formula & space group & case & theory & remark & result & experimental value \\
\hline
BaCa2Ag & P4/mmm & - & PBEsol & - & V/N 35.4 Å^3/atom & - \\
zinc blende gallium antimonide & - & under +2.4% shear between [001] and [110] & PET-MAD-S 1.6 (machine-learned potential) & without LO-TO splitting & highest Γ-point phonon frequency 224 cm-1 & unstrained GaSb (zinc blende, F-43m): highest zone-centre phonon 225.6 cm⁻¹ (Raman scattering) \\
Cd1 Mg2 O3 & #164 & - & WC & - & computed min. direct gap 2.194 eV & - \\
Ge2 Ni3 Sn1 & #191 & - & r2SCAN & - & average DOS within approximately ±0.2 eV of the Fermi level 0.587 states/eV per atom & - \\
Ba3 Br4 I4 Sr1 & #107 & - & PBEsol & - & one-third of the trace of the high-frequency dielectric tensor 4.234; directionally averaged long-wavelength refractive index 2.058; birefringence n_∥ − n_⊥ relative to the optic axis 0.018 & - \\
H1 Rh1 S2 & #31 & - & BEEF-vdW & - & hole eff. mass (directional harmonic avg.) 1.106 m_0 & - \\
LiGaO2 & I-42d & - & LDA & - & V/N 10.8 Å^3/atom & LiGaO2 (Pna21): volume 10.75 Å³/atom (diffraction) \\
Al2 Sr1 Y1 & #225 & - & WC & - & V/N 25.8 Å^3/atom & - \\
C1 N2 Nb2 V1 & #139 & - & PBEsol & without LO-TO splitting & highest Γ-point phonon frequency 782 cm-1 & - \\
ZrTa2GaC2 & P63mc & - & MACE-MPA-0 (machine-learned potential) & - & c44 125.0 GPa; isotropic Poisson ratio (VRH) 0.258; polycrystalline longitudinal elastic wave velocity v_l 5.641 km s⁻¹; transverse acoustic velocity v_T in polycrystalline form 3.220 km s⁻¹; θ_D from elastic constants 443.7 K & - \\
Co2NiAl & P4/mmm & at 6 GPa & BEEF-vdW & - & average DOS within approximately ±0.2 eV of the Fermi level 1.158 states/eV per atom; average v_F 1.857 10⁵ m/s; spin polarization around the Fermi energy -78.27 %; largest local magnetic moment (spin contribution) 1.378 μ_B & - \\
Al1 Bi1 Ga1 P1 & #25 & - & PET-OMAD-S (machine-learned potential) & - & formation energy -0.10 eV/atom & - \\